Computed values

When V_{Ti}[0] (site 1 of 2) in tantalum titanium carbide (TaTi3C4) [Cmmm, No. 65] (32-atom cell) is calculated with DFT-PBEsol, the DOS near E_F (about ±0.4 eV) is 0.269 states/eV per atom. We ran AM05 on intermetallic LaCo2 [P6/mmm, No. 191] and found that its magnetic moment is 0.43 μ_B/atom. We ran r2SCAN+rVV10 on Cd_{Zn} (next to 4 Se) in Zn2Hg4Se3Te3 [P3m1, No. 156] (1 in 6) and found that its computed gap between the highest occupied and lowest unoccupied levels is 0.000 eV. When the (11-20) surface of SrMgNiGa [R3m] (4.2 Å film) is calculated with hybrid DFT (HSE06) (remark: doubtful), the DOS near E_F (about ±0.2 eV) is 0.684 states/eV per atom. When the (100) surface plane of intermetallic MoPd7 [I4/mmm, No. 139] (9.7 Å film) is calculated with r2SCAN+SOC, the DOS near E_F (about ±0.2 eV) is 0.932 states/eV per atom. When V_{Si}[0] (site 4 of 6) in Si6GeSn5 [Cm, No. 8] (36-atom cell, from the pure elements) is calculated with DFT (r2SCAN), the defect formation enthalpy ΔH_f is 0.86 eV. We ran DFT (r2SCAN) on the (010) surface plane of intermetallic MgAu3Zn4 [C2/m, No. 12] (7.3 Å film) and found that its workfunction is 4.02 eV. When Pb_{As} in SbAsTe3 [Pnma, No. 62] (1 in 8) is calculated with r2SCAN+D3(BJ), the cell parameter a is 10.32 Å, the b is 4.152 Å, the lattice parameter c is 14.88 Å, the average bond length at the dopant site (6 nearest neighbors) is 3.122 Å and the ΔV/V (per-atom volumes) is 1.333 %. When intermetallic YPdAl5 [P4/mmm, No. 123] is calculated with r2SCAN+SOC, the DOS near E_F (about ±0.4 eV) is 0.283 states/eV per atom. When the (001) surface of epsilon-FeSi [P213] (4.4 Å film) is calculated with hybrid DFT (HSE06), the magnetic moment is 1.11 μ_B/atom. When calcium niobium bismuth oxide (CaNbBi2O8) [Cmmm, No. 65] is calculated with MACE-MPA-0 (machine-learned potential), the ΔE_f is -1.92 eV per atom. We ran PET-OMat-S (machine-learned potential) on Al_{Cd} in potassium sodium cadmium fluoride (K2NaCdF6) [I4/m, No. 87] (1 in 4) and found that its substitutional energy is -8.29 eV. When AgScSrSSe2 [Cmcm, No. 63] is calculated with DFT-PBEsol, the transverse wave speed c_T in a polycrystalline solid is 2.449 km/s and the Debye temperature Θ_D from the average sound velocity is 289.0 K. When a sheet of TaPtS2Se2 [Cm] (4 layers) is calculated with rev-vdW-DF2 (remark: doubtful), the workfunction is 4.94 eV. When As_{Sn} in intermetallic Ba2Sr3Ga5Sn [P-6m2, No. 187] (1 in 4) is calculated with DFT (r2SCAN) (remark: doubtful), the DOS near E_F (about ±0.4 eV) is 0.265 states/eV per atom. We ran DFT (LDA) on the (10-10) surface plane of intermetallic Sc3AgIn2 [P-3m1, No. 164] (12.8 Å film) (remark: doubtful: it includes the strain energy of another functional's geometry) and found that its specific surface energy is 1.36 J/m2. We ran DFT (r2SCAN) on intermetallic Fe4Pd2Pt3 [Fmm2, No. 42] and found that its DOS near E_F (about ±0.4 eV) is 0.705 states/eV per atom and its spin polarization near the Fermi level is -52.01 %. When iron germanide (Fe3Ge) [Fm-3m, No. 225] is calculated with PET-OMat-S (machine-learned potential), the volume per atom is 11.6 Å3/atom. When Fe3Ge (P63/mmc) is measured, the volume is 12.21 Å³/atom (diffraction). We ran HISS on the (11-20) surface plane of intermetallic PtAu3 [P-6m2, No. 187] (4.2 Å film) and found that its workfunction is 4.88 eV. When AuCu2NiSn2 [C2/m] is calculated with vdW-DF2, the DOS near E_F (about ±0.4 eV) is 0.355 states/eV per atom. We ran mBEEF on the (10-11) surface plane of silver zirconium chloride (Ag2ZrCl6) [R-3, No. 148] (10.9 Å film) and found that its VBM depth below vacuum is 7.30 eV. We ran DFT-PBEsol on Li_{Ga} in GaTa2C MAX phase [P63/mmc, No. 194] (1 in 8) and found that its DOS near E_F (about ±0.4 eV) is 0.346 states/eV per atom. When Ga3AlInBP6 [Cm, No. 8] is calculated with r2SCAN-L (remark: doubtful: it includes the strain energy of another functional's geometry), the formation energy referenced to the Cm phases of InGa4BP6 and InAl4BP6 is -0.846 meV atom⁻¹. We ran r2SCAN+D3(BJ) on Si_{Ga} in platinum gallium oxide (Pt3GaO8) [R-3m, No. 166] (1 in 4) and found that its cell parameter a is 6.106 Å, its lattice parameter c is 12.93 Å, its average bond length at the dopant site (6 nearest neighbors) is 1.830 Å and its ΔV/V (per-atom volumes) is -0.799 %.